First-principles data

At the MACE-MPA-0 (machine-learned potential) level, K₂SiO₃ (potassium metasilicate) (space group C2/c) shows a volume of 18.9 Å³ per atom. Measurements on K2SiO3 (P21/c) find a volume of 16.80 Å³/atom (diffraction).
According to PET-OMAD-S (machine-learned potential), TaRuCoAl (space group P4mm) (+0.75% biaxial strain in the (001) plane) has a volume of 13.7 Å³ per atom.
At the GGA-PBE level, VNbC₂ (space group R3̄m) shows a volume of 10.2 Å³ per atom.
At the r²SCAN level, ordered MgS₀.₅Se₀.₅ (space group Cm) shows a volume of 24.3 Å³ per atom.
At the LDA level, ZrSiC₂ (space group P3m1) (biaxial ε∥ = +2%, (0001) plane) shows a volume of 13.2 Å³ per atom.
At the GGA-PBEsol level, Li₆PBi (space group P6̄m2) (biaxial ε∥ = -1.5%, (0001) plane) shows a volume of 17.3 Å³ per atom.
According to PET-OMAD-S (machine-learned potential), AsAl2BN4 (space group Cm) (at 6 GPa) has a volume of 9.1 Å³ per atom.
According to MEAM (force field), Mn₂CoNi (space group P4/mmm) (remark: doubtful: it relaxed to a cell whose proportions differ from the given one's by over 8%) has a volume of 11.5 Å³ per atom.
At the GGA-PBE level, cubic perovskite BaMoO3 (space group Pm-3m) (at 15 GPa) shows a volume of 12.5 Å³ per atom.
According to CHGNet 0.3.0 (machine-learned potential), Si₄GeC₃ (space group P4̄3m) (biaxial ε∥ = +3%, (001) plane) has a volume of 12.9 Å³ per atom.
According to GGA-PBE, MnNiAg₂ (space group P4/mmm) has a volume of 15.4 Å³ per atom.
According to GGA-PBEsol, ordered W₀.₂₅Mo₀.₇₅Ru₃ (space group Pmm2) (-1% [001] uniaxial strain) has a volume of 13.7 Å³ per atom.
According to WC, Ba₂PbSnO₆ (space group Fm3̄m) has a volume of 15.3 Å³ per atom.
At the GGA-PBE level, W2CoNi (space group Pmmm) (+2.25% biaxial strain in the (001) plane) shows a volume of 13.7 Å³ per atom.
At the MACE-MPA-0 (machine-learned potential) level, SnC (space group P63mc) shows a volume of 16.1 Å³ per atom.
According to rev-vdW-DF2, K₂CuPCl₆ (space group Fm3̄m) has a volume of 23.6 Å³ per atom.
According to GFN1-xTB (tight binding), ordered PbS₀.₁₂₅Se₀.₈₇₅ (space group Amm2) has a volume of 26.0 Å³ per atom.
According to PBE+U, K2Sb2Ni2O7 (space group P-3m1) has a volume of 18.7 Å³ per atom.
At the GGA-PBEsol level, ordered CdSe₀.₂₅Te₀.₇₅ (space group P3m1) shows a volume of 32.7 Å³ per atom.
According to SevenNet-l3i5 (machine-learned potential), CuGaAl (space group Fmmm) (remark: doubtful: it relaxed to a cell whose proportions differ from the given one's by over 8%) has a volume of 15.3 Å³ per atom.
According to LDA, BiSbSeTe₂ (space group C2/m) (C2/m site ordering, fraction of unlike pairs = 67%) has a volume of 30.1 Å³ per atom.
According to SevenNet-l3i5 (machine-learned potential), Mn3Co3Sn2 (space group P4mm) (+1.5% uniaxial strain along [100]) (remark: not the ground state) has a volume of 13.8 Å³ per atom.
At the GGA-PBEsol level, KPtS6I (space group P-31m) shows a volume of 27.3 Å³ per atom.
At the GGA-PBEsol level, Ce₂TiO₆ (space group P3̄m1) shows a volume of 11.8 Å³ per atom.
According to GGA-PBE, LuYCo₄ (space group F4̄3m) (+2% [110] uniaxial strain) has a volume of 15.1 Å³ per atom.
According to BLYP, NaSn₂As₂ (space group R3̄m) (biaxial ε∥ = -0.5%, (0001) plane) has a volume of 29.2 Å³ per atom. In experiments on unstrained NaSn2As2 (R-3m), the volume is 25.55 Å³/atom (diffraction).
According to r²SCAN, Pd3As (space group I-4) (+1% biaxial strain in the (001) plane) has a volume of 15.4 Å³ per atom.
According to GGA-PBE, Si₃Sb₄ (space group P6₃/m) has a volume of 32.9 Å³ per atom.
According to SevenNet-0 (machine-learned potential), BaSr₂Ti₃O₉ (space group P3̄m1) (biaxial ε∥ = -1%, (112̄0) plane) has a volume of 12.4 Å³ per atom.
At the rev-vdW-DF2 level, 2H-SiC (space group P63mc) (-2.25% uniaxial strain along [11-20]) shows a volume of 10.3 Å³ per atom. As measured, unstrained SiC (P63mc) has a volume of 10.34 Å³/atom (diffraction).
At the r²SCAN level, GdNiSb (space group F-43m) shows a volume of 21.6 Å³ per atom.
According to PW91, ordered Sn₀.₅Ge₀.₅N (space group Ima2) has a volume of 14.7 Å³ per atom.